{"compound": "Sn₂FeMn₃F₁₂", "space_group": "C2, No. 5", "method": "DFT (PBEsol)", "atomic volume [Å3/atom]": 14.7}
{"compound": "Cu₃CdTi₈", "space_group": "C2/m, No. 12", "system": "uniaxially strained by +1.2% along [001]", "method": "DFT (r2SCAN)", "atomic volume [Å3/atom]": 16.1}
{"compound": "Ti9O17", "space_group": "P-1", "system": "+2% biaxial strain in the (010) plane", "method": "r2SCAN+D3(BJ)-ATM", "atomic volume [Å3/atom]": 10.7, "experiment": "unstrained Ti9O17 (P-1): volume 10.53 Å³/atom (diffraction)"}
{"compound": "cubic ZrO2", "space_group": "Fm-3m", "method": "HSE12", "atomic volume [Å3/atom]": 10.8, "experiment": "volume 10.99 Å³/atom (diffraction)"}
{"compound": "C₁₄H₁₀N₂", "space_group": "P2₁/c, No. 14", "system": "under an applied pressure of 1 GPa", "method": "SCAN+rVV10", "atomic volume [Å3/atom]": 8.3, "experiment": "C14H10N2 (P21/c) at ambient pressure: volume 9.51 Å³/atom (296 K, diffraction)"}
{"compound": "B2 FeCo", "method": "PET-OMat-S (machine-learned potential)", "atomic volume [Å3/atom]": 11.5, "experiment": "volume 11.66 Å³/atom (diffraction)"}
{"compound": "CoCaSb₂", "space_group": "P4/nmm, No. 129", "system": "under an applied pressure of 8 GPa", "method": "MACE-MPA-0 (machine-learned potential)", "atomic volume [Å3/atom]": 20.8}
{"compound": "Sc3BiO", "space_group": "Pm-3m", "method": "DFT (LDA)", "atomic volume [Å3/atom]": 16.9}